DFT results

crystal & symmetry & case & lab value & functional & remark & result \\
\hline
delafossite ScCuO2 & R-3m & +1.5% biaxial strain in the (11-20) plane & - & TASK & - & electron effective mass 0.77 m_e \\
Ti2InAl & P4/mmm & +1.6% biaxial strain in the (100) plane & - & AM05 & - & computed band gap 0.0 eV \\
BaHfP2 & R-3m & - & - & PBEsol & - & density of states within about 0.2 eV of the Fermi level 0.190 states/eV per atom; mean Fermi velocity 5.631 10⁵ m/s; shear modulus (Hill average) 45.73 GPa; Young's modulus (Hill average) 114.7 GPa; elastic constant C11 126.6 GPa; elastic constant C12 36.89 GPa \\
CuGe4Se3Te2 & I4mm & at 2 GPa & - & r2SCAN+rVV10 & - & density of states within about 0.2 eV of the Fermi level 0.360 states/eV per atom \\
In3Al2As2Sb3 & Cm & -2% biaxial strain in the (001) plane & - & PET-OMAD-S (machine-learned potential) & - & energy relative to the unstrained cell 5.824 meV/atom; mean in-plane stress, positive in tension -1.588 GPa \\
Sc3Co4Si4 & Immm & - & - & r2SCAN & - & density of states within about 0.4 eV of the Fermi level 0.679 states/eV per atom \\
CaLa2CoBi & Imma & +1% biaxial strain in the (001) plane, other dimensions held & - & r2SCAN & - & density of states within about 0.2 eV of the Fermi level 0.633 states/eV per atom; energy relative to the unstrained cell 2.059 meV/atom; mean in-plane stress, positive in tension 1.116 GPa \\
Au4In3Sb3 & P3m1 & -2% biaxial strain in the (0001) plane & - & SevenNet-l3i5 (machine-learned potential) & - & energy relative to the unstrained cell 2.621 meV/atom; mean in-plane stress, positive in tension -0.825 GPa \\
BeGa2Te4 & I-4 & +2% biaxial strain in the (001) plane & - & HSE06 & - & lattice constant a 5.956 Å; lattice constant c 11.59 Å; density 5.324 g/cm³; mean distance to the nearest neighbour 2.531 Å; shortest distance from Ga to its first shell of neighbours 2.638 Å; longest distance from Ga to its first shell of neighbours 2.661 Å \\
Al4Se4BrClI2 & P1 & - & - & LDA & doubtful: it includes the strain energy of another functional's geometry & formation energy -1.0 eV/atom \\
CrB-type LaGa & Cmcm & - & a = 4.493 Å (on the paper's own axes) & r2SCAN & - & density 6.177 g/cm³; mean distance to the nearest neighbour 2.931 Å; lattice constant a 4.599 Å; lattice constant b 11.48 Å; lattice constant c 4.250 Å; mean distance from the Ga site to its 9 nearest neighbours 3.130 Å \\
Li4SnSiS6 & P1 & - & - & HSE06 & - & longest distance from S to its first shell of neighbours 2.604 Å \\
YZnAl & P63/mmc & -3.6% biaxial strain in the (0001) plane & - & r2SCAN & - & computed band gap 0.0 eV \\
Pt2Cu3Al5 & P4/mmm & +3.6% uniaxial strain along [110], other dimensions held & - & EAM (force field) & doubtful: it relaxed to a cell whose proportions differ from the given one's by over 8% & energy relative to the unstrained cell 8.789 meV/atom; uniaxial stress, positive in tension 5.284 GPa \\
Cr4Al3 & I4/mmm & +0.8% biaxial strain in the (001) plane & - & r2SCAN & doubtful & strain normal to the (001) plane -0.568 % \\
C12H12CrO6 & R3 & at 0.5 GPa & - & RS-DDH & - & computed smallest direct gap 5.835 eV \\
SrCoCuZn & R3m & - & - & PET-OMat-S (machine-learned potential) & - & volume 20 Å³/atom \\
Ba2Pt2Pd2P3 & I-4m2 & - & - & r2SCAN & - & bulk modulus 107 GPa \\
Rb2SiH6 & Fm-3m & -3% biaxial strain in the (111) plane, other dimensions held & - & r2SCAN0 & - & computed smallest direct gap 4.743 eV; energy relative to the unstrained cell 4.649 meV/atom; mean in-plane stress, positive in tension -1.670 GPa \\
Li2BaAsP & I4mm & - & - & HSE06 & - & computed band gap 0.8 eV \\
CsScS2 & P63/mmc & - & - & LAK & - & computed smallest direct gap 3.125 eV \\
Sb2B2PAs3 & Cm & - & - & r2SCAN & - & formation energy 0.1 eV/atom \\
Mg2AlBiO6 & R3 & +1.6% biaxial strain in the (0001) plane & - & r2SCAN+rVV10 & - & computed band gap 2.1 eV \\
Ba3PtPd8 & R-3m & - & - & PBEsol & - & formation energy -0.5 eV/atom \\